compound	symmetry	case	experiment	theory	result
As2OsSe	P2_1/c, no. 14	-	-	DFT (r2SCAN)	volume 20 Å³/atom
layered Li2MnO3	C2/m	-	volume = 8.24 Å³/atom (diffraction)	r2SCAN+U	volume 8 Å³/atom
monoclinic lanthanum phosphate	-	-	-	hybrid DFT (HSE06)	electronic permittivity 3.18; lowest optical vibration at Γ 86 cm⁻¹; highest vibration at Γ, with the longitudinal shift 1182 cm⁻¹
Cs2MoO12PbW2	C2, no. 5	-	-	hybrid DFT (HSE06)	theoretical band gap 3.8 eV
graphite fluoride (CF)	P-3m1, no. 164	-	-	r2SCAN+rVV10	energy of formation -1.0 eV/atom
V2Si2O8(OH)2·H2O(001) surface	P-1, no. 2	-	-	r2SCAN+U+rVV10	ionization energy 8.0 eV
Bi7Ga15O36PbPd	P1, no. 1	-	-	r2SCANh	energy of formation -1.8 eV/atom
PdSnTe (palladium tin telluride)	Pbca, no. 61	H interstitial defect (H_i)	-	DFT (r2SCAN)	binding energy of one added H atom -0.71 eV; volume that one added H atom takes up 7.6 Å³; change of the cell's net moment with one H atom added 0.00 μB
Ca2LaN2 (calcium lanthanum nitride)	R-3m, no. 166	-	-	r2SCAN+rVV10	net moment 0.0 μB/atom
CoZnB	Cmcm	(170) surface	-	DFT (r2SCAN)	surface energy 1.5 J/m2
RbTaNb2O8 (rubidium tantalum niobium oxide)	C2/c, no. 15	-	-	hybrid DFT (HSE06)	theoretical least direct gap 5.02 eV
W2NiOsB2 (tungsten nickel osmium boride)	Pmn2_1, no. 31	(001)-oriented surface, non-spin-polarized	-	DFT (r2SCAN)	surface energy 3.2 J/m2